According to MEAM (force field), MnNi2 in C2/m has a bulk modulus B0 of 179 GPa. At the HSE06 level, GeSnC in Imma (remark: doubtful: it includes the strain energy of another functional's geometry) shows a total-energy difference E − E(ordered I41md) of -197.2 meV per atom. According to HSE06, PbAl2SnO6 in Amm2 has a theoretical direct band gap of 2.790 eV and a median optical transition energy of 8.877 eV. At the SevenNet-l3i5 (machine-learned potential) level, NiPd2CuSn4 in C2/m shows a Voigt–Reuss–Hill shear modulus of 15.98 GPa, an E_Hill of 45.33 GPa, a ν_VRH of 0.418, a longitudinal wave velocity of the polycrystalline aggregate of 3.617 km/s, a transverse elastic wave velocity in the polycrystal of 1.359 km/s and a ΘD (elastic) of 170.8 K. According to r2SCAN+D3(BJ), Pd2SiS6 in C2/m has an average electron effective mass of 0.77 m0. At the GGA-PBEsol level, CuBiW2O8 in P1 shows a lattice constant a of 5.020 Å, a b of 6.041 Å, a length of lattice vector c of 6.151 Å, a theoretical density of 8.010 g/cm3, an avg. NN distance rNN of 1.878 Å and a shortest Bi–neighbor distance in the first coordination shell of 2.336 Å. When it is measured, a = 6.074, b = 6.083, c = 5.006 Å (crystal structure determination, on the paper's own axes). At the MN15 level, In3Al2As4Sb in R3m shows a theoretical band gap of 1.86 eV. At the GGA-PBEsol level, AgCNS in C2/c (+6.75% shear, axes [100] and [010]) (remark: doubtful: it relaxed to a cell whose proportions differ from the given one's by over 8%) shows an average electron effective mass of 0.61 m0.